| formula | space group | system | theory | WF [eV] | measured |
|---|---|---|---|---|---|
| RhZr2N2Se2(10-14) | #166 | - | r²SCAN | 4.92 | - |
| TaNbPb(001) | #129 | - | r²SCAN | 4.24 | - |
| ZrN | P63/mmc | (10-10) surface | LDA | 3.33 | ZrN (Fm-3m): work function 3.9 eV |
| C54 TiGe2 | Fddd | (111) surface | r2SCAN+rVV10 | 4.47 | - |
| WB | Pnma | (102) surface | r²SCAN | 4.63 | - |
| Ni2Al5Ge(011) | #11 | non-spin-polarized | r²SCAN | 4.46 | - |
| PdRuSbTe3(001) | #4 | - | r2SCAN+rVV10 | 4.88 | - |
| AcAl2(11-22) | #191 | - | r²SCAN | 3.50 | - |
| Hf4Zr8C8S5(0001) | #160 | - | r²SCAN | 6.66 | - |
| BaPtSb(110) | #109 | - | r²SCAN | 3.43 | - |
| NiCu2AgAuAl2(001) | #129 | non-spin-polarized | r²SCAN | 4.14 | - |
| V4Mo3Tc(213) | #139 | - | r²SCAN | 3.97 | - |
| TiNbAl2(100) | #139 | - | r²SCAN | 4.09 | - |
| Pt2Cu(40-1) | #12 | - | r2SCAN+rVV10 | 5.35 | - |
| GdRu2Si(110) | #63 | - | r²SCAN | 3.51 | - |
| ZrWCo4(110) | #216 | - | r²SCAN | 4.25 | - |
| Pa5N7Te3(001) | #129 | - | r²SCAN | 6.02 | - |
| BaPd(21-30) | #194 | - | r²SCAN | 2.23 | - |
| Mn3NiSb3(011) | #62 | - | r²SCAN | 4.31 | - |
| NbW2B | Cmcm | (041) surface | r²SCAN | 4.43 | - |
| YRh5(11-22) | #191 | - | r²SCAN | 4.33 | - |
| Sc2Hf2TaSi3(001) | #63 | - | GGA-PBEsol | 3.22 | - |
| NbO2 | I41/amd | (101) surface | r²SCAN | 4.09 | - |
| Co2NiSi6(101) | #71 | non-spin-polarized | r²SCAN | 5.13 | - |
| LaTe3(001) | #11 | - | r2SCAN+D4 | 5.73 | LaTe3 (Cmcm): work function 4.7 eV (film, 20 nm, (010) face, Kelvin probe force microscopy immediately after exfoliation) |
| CsBaAu3(010) | #63 | - | r²SCAN | 1.30 | - |
| Ti3NbTc4(314) | #139 | - | r²SCAN | 3.94 | - |
| Sc2WRe3(10-11) | #194 | - | r²SCAN | 3.43 | - |
| NiPt2Be3(10-12) | #164 | - | r²SCAN | 5.32 | - |
| YHf2Au7(001) | #123 | - | r²SCAN | 4.51 | - |
| Ti2NbAl | I4/mmm | (112) surface | r²SCAN | 4.57 | - |
| ScTiCo2Si2(10-1) | #14 | - | r²SCAN | 4.29 | - |